With SevenNet-l3i5 (machine-learned potential), we obtain for cubic Ag3 Bi1 Se4 (P4̄3m) (remark: without LO-TO splitting) a highest phonon wavenumber at q = 0 (without LO–TO splitting) of 162 cm-1.
Calculations on FeB (Pnma) (on the lattice of VB) with PBEsol+SOC yield a DOS within ~0.2 eV of EF of 0.918 states/eV per atom, a maximum site-projected spin moment of 1.790 μB and a maximum on-site orbital magnetic moment (absolute value) of 0.037 μB. Experimentally, unstrained FeB (Pnma) has an ordered moment of 1.1 μB (for Fe, 4 K, magnetisation).